First-principles data

Crystal	Space group	Case	Theory	Remark	Result	expt.
ZrIr2Zn	P4/mmm	-	HSE06	-	elastic Debye temperature 325.3 K	-
CsTlI2	R3m	-	r2SCAN	-	lattice constant a 5.130 Å; lattice constant c 26.70 Å; density 4.839 g/cm³; mean distance to the nearest neighbour 3.634 Å; mean distance from Cs to its 6 nearest neighbours 3.850 Å	-
CoRu3Ni4	P4/mmm	-	MACE-MPA-0 (machine-learned potential)	-	shear modulus (Hill average) 113.2 GPa; Young's modulus (Hill average) 294.2 GPa; elastic constant C11 381.6 GPa; elastic constant C12 173.8 GPa; elastic constant C13 191.8 GPa; elastic constant C33 333.7 GPa	-
MgMoN2	P63/mmc	biaxial ε∥ = +1.6%, (11-20) plane	PET-OMat-S (machine-learned potential)	without LO-TO splitting	top optical phonon 724 cm⁻¹	-
Cu	Fm-3m	+2% strain applied along the [001] axis	r2SCAN	-	resistivity from phonons at 300 K (in the basal plane) 1.709 μΩ cm; resistivity from phonons at 300 K (along c) 1.695 μΩ cm; electron-phonon coupling constant λ 0.128; electrons' mean free path at 300 K 40.14 nm	unstrained Cu (Fm-3m): electron–phonon coupling constant 0.08 (femtosecond pump-probe reflectivity); unstrained Cu (fcc, Fm-3m): resistivity 1.72 μΩ cm (293 K), resistivity 1.7 μΩ cm (298 K)
KLi6AsO6	R-3m	-	AM05	-	energy of formation -1.8 eV per atom	-
A-type Gd2O3	-	-3.6% equibiaxial strain in (10-10), other strain components zero	PBEsol+SOC	-	largest spin moment on one atom 6.729 μB; largest orbital moment on one atom, in size 0.015 μB	-
Sc8Zr2LiZn	I4/mmm	-	MS-PBEl	doubtful: it includes the strain energy of another functional's geometry	energy of formation 0.0 eV per atom	-
Ti2GeN	R-3m	-	r2SCAN+D3(BJ)-ATM	-	volume 13 Å³ per atom	-
HfTa3Nb2C6	P3m1	-	AM05	-	volume 11 Å³ per atom	-
Ta2HfW5	Pmm2	-	PET-OMAD-S (machine-learned potential)	-	bulk modulus 237 GPa	-
ZrTa3C4	I4/mmm	-	HSE06	-	theoretical band gap 0.0 eV	-
RuIr5	Cmmm	-	WC	-	density of states within about 0.2 eV of the Fermi level 0.875 states/eV per atom	-
AuAgSn	P4/nmm	-	PBEsol	without LO-TO splitting	top optical phonon 147 cm⁻¹	-
CaMg2As2O8	P-3	-	MACE-MPA-0 (machine-learned potential)	-	elastic constant C44 19.50 GPa; Poisson's ratio (Hill average) 0.337; longitudinal speed of sound in a polycrystal 5.848 km/s; transverse speed of sound in a polycrystal 2.897 km/s; elastic Debye temperature 390.3 K	-
Pb3S2Se	C2/c	biaxial ε∥ = -2.4%, (001) plane	r2SCAN+rVV10	-	energy relative to the unstrained cell 8.089 meV/atom; mean in-plane stress, positive in tension -2.028 GPa	-
GaAlNP	P3m1	at 3 gigapascals	HSE06	-	theoretical band gap 0.0 eV	-
CsZn4BiAs2	P4/mmm	-2% uniaxial strain along [001]	r2SCAN	-	mean transverse strain 0.395 %	-
Ba2CdF6	P-3m1	on the lattice of Ba2MgF6	PBEsol	-	lowest optical phonon at the zone centre (negative if imaginary) -108.4 cm⁻¹; mean electronic relative permittivity 2.888; long-wavelength refractive index (mean over directions) 1.699; birefringence (extraordinary less ordinary index) 0.011	-
L12 TiPt3	Pm-3m	at 12 GPa	PET-OMat-S (machine-learned potential)	-	volume 15 Å³ per atom	TiPt3 (Pm-3m) at ambient pressure: volume 14.80 Å³/atom (diffraction)
Al4BSb5	Imm2	-	HSE06	-	theoretical band gap 1.1 eV	-
Ca4CuAu3Ga2	Cm	-	PBEsol	-	density of states within about 0.4 eV of the Fermi level 0.497 states/eV per atom; shear modulus (Hill average) 25.00 GPa; Young's modulus (Hill average) 66.37 GPa; highest zone-centre vibration of the computed cell 212.0 cm⁻¹; energy of mixing from Ca2Cu2Ga and Ca2Au2Ga in the Immm structure -8.373 meV/atom; Poisson's ratio (Hill average) 0.328	-
AuCuGa4	P4/mmm	-	SOGGA	-	density of states within about 0.2 eV of the Fermi level 0.291 states/eV per atom	-
ordered Cd0.6Zn0.4Se0.2S0.6Te0.2	Cm	-	r2SCAN	-	energy of formation -0.8 eV per atom	-